DFT results

1. Zn3PBi in Pmm2, +0.8% (001) biaxial strain: WC density of states N(E) averaged over approximately E_F ± 0.2 eV 0.234 states/eV per atom, strain energy 0.073 meV per atom, average in-plane stress (σ_xx + σ_yy)/2 (tensile > 0) 0.223 GPa
2. MoSeTe in P-6m2: HSE06@PBE calculated energy band gap 1.05 eV
3. K4PBr in R-3m, with the lattice vectors of K4PCl: PET-OMAD-S (machine-learned potential) Voigt–Reuss–Hill shear modulus 6.15 GPa, Young's modulus (Voigt–Reuss–Hill average) 15.79 GPa, elastic stiffness c11 24.28 GPa, elastic stiffness c12 9.57 GPa, elastic stiffness c13 9.12 GPa, elastic stiffness c33 12.44 GPa
4. Cs2SeBrF6 in Fm-3m: r²SCAN density of states N(E) averaged over approximately E_F ± 0.2 eV 0.393 states/eV per atom
5. PbZnSe2 in P-6m2: r2SCAN+rVV10 harmonic mean of the directional hole effective masses 1.058 m_0
6. In3SbSe3Te3 in Pm: LDA calculated energy band gap 0.00 eV
7. Sr2HfSnO6 in P4/m: GGA-PBE cell parameter a 5.764 angstrom, c 4.179 angstrom, crystal density 6.799 g cm⁻³, avg. NN distance r_NN 2.192 angstrom, shortest center-to-vertex distance in the Sn coordination polyhedron 2.069 angstrom, first-shell Sn bond distance (max.) 2.089 angstrom
8. CaCu5-type YCo5, -1.5% (10-10) biaxial strain: MACE-MPA-0 (machine-learned potential) strain energy 4.427 meV per atom, average in-plane stress (σ_xx + σ_yy)/2 (tensile > 0) -3.452 GPa
9. La3BiAl2O9 in P4/mmm: MACE-MPA-0 (machine-learned potential) volume per atom 13.1 Å³ per atom
10. Sr2TiIrO6 in P4/mbm: MACE-MPA-0 (machine-learned potential) volume per atom 12.5 Å³ per atom
11. Mg2ZnO3 in Immm: GGA-PBEsol first-shell Zn bond distance (max.) 2.143 angstrom
12. CsCl-type thallous iodide in Pm-3m: HSE06@PBE calculated energy band gap 2.13 eV; vs expt.: TlI (Cmcm): band gap 2.87 eV (single crystal, 2 K, polarised reflectance)
13. SnGe3O8 in P3m1: GGA-PBE m_e* 0.30 m_0
14. CsK2NiF5 in P4/mbm: PBE+U total magnetic moment per atom 0.22 μB/atom
15. Sc7InN8 in C2/m: GGA-PBE cell parameter a 10.17 angstrom, cell length b 4.539 angstrom, c 9.087 angstrom, crystal density 4.793 g cm⁻³, avg. NN distance r_NN 2.234 angstrom, β (conventional cell) 116.5 deg
16. CaLuVO4 in Aem2: PBE+U cell parameter a 5.611 angstrom, cell length b 5.379 angstrom, c 11.54 angstrom